Simulation summary

formula & symmetry & case & method & remark & result & experiment \\
\hline
gaseous W(CO)5(NH3) & - & name: amminepentacarbonyltungsten & ωB97X-D3(BJ) & - & largest ∠C–W–N 180 ° & - \\
Hf$_{5}$CuPb$_{3}$ & P6$_{3}$/mcm, hexagonal & r2SCAN-relaxed structure & PBEsol + Boltzmann transport with a constant mean free path & the same calculation in r2SCAN missed its lab check; may not be converged; so anisotropic that a polycrystal's value can lie far from the mean & apparent carrier concentration from the magnitude of the mean Hall coefficient at 295 K 4.42 ×10²² cm⁻³; Hall mobility μ$_{H}$ at 295 K per nanometer of mean free path 0.745 cm²/(V s) & - \\
MnP-type IrSi & Pnma & - & r²SCAN & the lattice has imaginary phonons at 295 K in one or more functionals & unit cell dimension a 5.5417 Å; unit-cell parameter b 3.2534 Å; lattice constant c 6.2696 Å & a = 5.558, b = 3.211, c = 6.273 Å (diffraction, on the paper's own axes) \\
adsorbed CCHCH$_{2}$CCCH$_{2}$CH$_{2}$CO on Ru(0001) & - & - & rev-vdW-DF2 & - & shortest interfacial C–Ru bond, adsorbate C to surface Ru 1.95 Å; shortest interfacial O–Ru bond, adsorbate O to surface Ru 2.15 Å; maximum C-C bond length within the adsorbate 1.54 Å; d(C–O) in the adsorbate 1.27 Å & - \\
reaction MoCp(CO)2* → Mo(CO)2* + (Cp)* on Mo(321) & - & - & optB88-vdW//rev-vdW-DF2 & this method puts whole depositions too far uphill & energy of reaction with all species adsorbed separately -0.48 eV & - \\
hydrogenated amorphous silicon carbonitride (SiCN:H) with 39% H (modelled as Si36N22C28H54) & - & reaction Si-CH3 + H2 → Si-H + CH4 of one molecule with one Si-CH3 bond, at one 1.85 Å bond picked for a low product, with the attacked Si bonded to 2 N and 2 C, and the leaving C to 3 H and 1 Si at angles of 108°, 110° and 114° to the bond & r2SCAN+rVV10 & the glass is a bond-switching model; other bonds change too & zero-point energy (ZPE) contribution to the transition state energy, referenced to the isolated molecule and the empty glass 0.15 eV & - \\
4H-SiC & - & Gd at the Si position (Gd$_\text{Si}$), substitutional site 2a, coordination number 4 with C ligands, mean bond length at the site 1.88 Å & DD-RSH-CAM & this method missed its lab check; 4f levels left out & ε(1+/0) − E$_{v}$ 0.47 eV; E$_{c}$ − ε(1+/0) 2.87 eV; ε(0/1-) − E$_{v}$ 0.99 eV; E$_{c}$ − ε(0/1-) 2.35 eV & - \\
TiN & Fm-3m, cubic & interstitial B (B$_\text{i}$), most stable site, B taken from α-rhombohedral B & RPBE on rescaled r2SCAN geometries & not checked against measurements & E$_{sol}$ (no ZPE) 4.70 eV & - \\
SiH$_{4}$ on partially silylated alpha-cristobalite SiO$_{2}$(101) with 2.4 OSiMe3 and 2.4 OH per nm² & - & adsorbed without dissociation, 0.61/nm² & RPBE-D3//r2SCAN+rVV10 & not checked against measurements; one of several forms of this termination & adsorption energy (negative if bound) -0.24 eV & - \\
gas-phase reaction PtMe2(cod) + H2O → PtMe(OH)(cod) + CH4 & - & cod: 1,5-cyclooctadiene & r2SCAN-D4//PBE0-D3(BJ) & not checked against measurements & ΔH(298 K) of reaction -38.4 kJ mol⁻¹ & - \\
oxidative attack of aqueous H$_{2}$O$_{2}$, together with NH$_{3}$, on the Ge–Si bond of the SiGe model cluster GeH$_{2}$(SiH$_{3}$)-SiH$_{3}$ & - & 3 extra explicit H2O, preassociated etchant at 1 mol/L, multistep oxidation & ωB97M-V/C-PCM//B3LYP-D4 & this method missed its lab check & relative Gibbs energy of the pre-reactive complex (25 °C, separated reactants as zero) 42.0 kJ mol⁻¹; ΔG of TS1 for Si-O bond formation at 25 °C with respect to the separate reactants 64.2 kJ mol⁻¹; free energy ΔG of the first reaction intermediate (scissile bond intact) relative to the separate reactants at 25 °C 55.5 kJ mol⁻¹; free energy of the second transition state (Ge–Si bond breaking) relative to the isolated reactants at 25 °C 81.6 kJ mol⁻¹; Gibbs free energy of the second intermediate (bond cleaved, nothing in its place) relative to the separated reactants at 25 °C 54.5 kJ mol⁻¹; Gibbs free energy of the product complex relative to the separated reactants at 25 °C -380.4 kJ mol⁻¹ & - \\
Li2CdSn & Fm-3m & r2SCAN structure & r2SCAN + Boltzmann transport with a constant mean free path & not checked against measurements; the lattice has imaginary phonons at 295 K in one or more functionals & transverse ordinary magnetoresistance Δρ/ρ$_{0}$ (three-axis mean, B × mean free path = 100 T·nm) 1.5 %; transverse ordinary magnetoresistance Δρ/ρ$_{0}$ (three-axis mean, B × mean free path = 1000 T·nm) 38 %; orbital magnetoresistance with field parallel to current (average of three axes, B times mean free path = 100 T nm) 1.1 %; orbital magnetoresistance with field parallel to current (average of three axes, B times mean free path = 1000 T nm) 16 % & - \\
MoN & Pnma, orthorhombic & Cu at the N position (Cu$_\text{N}$) & r²SCAN & not checked against measurements; the perfect host can distort, which makes this less sure & defect formation energy of dissolved Cu, chemical potentials set by bulk Cu and N$_{2}$ 5.06 eV & - \\
unsupported 8-cation-layer (101) slab cleaved from ferroelectric o-ZrO$_{2}$ (Pca21) & - & c as polar axis, positive polar surface functionalized with OH⁻ and negative one with H⁺, areal density 1 per 37 Å² each & HSE06 on r2SCAN+rVV10 geometries & not checked against measurements; sensitive to the arrangement of H; the k-mesh can miss a band edge & E$_{vac}$ − E$_{CBM}$(bulk) at the positive polar face 1.43 eV; E$_{vac}$ − E$_{CBM}$(bulk) at the negative polar face 1.31 eV & - \\
aqueous cleavage of the Si-O bond of Si(CH2SiH3)(OH)2-OSiH3 (a cluster model of a low-k film or a silane's monolayer) by H3PO4 & - & associative pathway, 3 additional explicit waters, etchant concentration 1 mol/L & ωB97M-V/SMD//B3LYP-D4 & this method missed its lab check; the change with temperature is unreliable & Gibbs energy of activation at 80 °C taken as the largest increase from the reactants or any preceding minimum 101.3 kJ mol⁻¹; lg(k/s⁻¹) per bond from Eyring theory at 80 °C and c(etchant) = 1 mol/L -2.1; Gibbs energy of activation at 160 °C taken as the largest increase from the reactants or any preceding minimum 120.1 kJ mol⁻¹; lg(k/s⁻¹) per bond from Eyring theory at 160 °C and c(etchant) = 1 mol/L -1.5 & - \\
Al(N(CH$_{3}$)$_{2}$)2Cl → Al(N(CH$_{3}$)$_{2}$)Cl + N(CH$_{3}$)$_{2}$ (all species adsorbed, Al$_{3}$Ta(110), Al termination) & - & - & rev-vdW-DF2 & this method missed its lab check & E$_{TS}$ − E$_{IS}$, with the adsorbed reactant as initial state 0.97 eV; TS energy vs. gas-phase reactant -2.14 eV & - \\